Computed values

At the PBEsol level, rhombohedral GeTe (-1% biaxial strain in the (0001) plane) shows a lattice constant a of 4.114 Å, a lattice constant c of 10.52 Å, a density of 6.466 g/cm³, a mean distance to the nearest neighbour of 2.817 Å, a shortest distance from Te to its first shell of neighbours of 2.817 Å and a longest distance from Te to its first shell of neighbours of 3.101 Å. Experiment gives unstrained GeTe (rhombohedral, R3m) a = 4.156, c = 10.663 Å. Experiment gives unstrained GeTe (rhombohedral, low-temperature, R3m) a density of 6.2 g/cm³ (experimental density).
According to SevenNet-0 (machine-learned potential), Cr2Se3 (R-3) (+1.5% uniaxial strain along [0001]) has a volume of 21 Å³ per atom. Measurements on unstrained Cr2Se3 (R-3) find a volume of 19.49 Å³/atom (diffraction).
According to EAM (force field), CoPd (Pm-3m) (remark: doubtful: the cell is unstable against strain in DFT) has an elastic constant C11 of 142.2 GPa, an elastic constant C12 of 165.9 GPa and an elastic constant C44 of 88.53 GPa.
At the PBE0 level, enargite-type Cu3PS4 shows a theoretical band gap of 2.9 eV.
According to PET-MAD-S 1.6 (machine-learned potential), Ni3Te2 (P21/m) (+1% biaxial strain in the (001) plane, other dimensions held) has an energy relative to the unstrained cell of 1.881 meV/atom and a mean in-plane stress, positive in tension of 1.682 GPa.
According to PBE+rVV10L, NbO8Ti2V (Immm) has a net moment of 0.2 μB per atom.
At the PBE level, La3LuO6 (R-3) shows a density of 6.611 g/cm³, a mean distance to the nearest neighbour of 2.284 Å, a lattice constant a of 10.11 Å, a lattice constant c of 11.71 Å and a mean distance from the Lu site to its 6 nearest neighbours of 2.243 Å.
At the r2SCAN level, CuLi2NaSe4Ti (P-42m) shows a mean electron mass of 1.25 electron masses.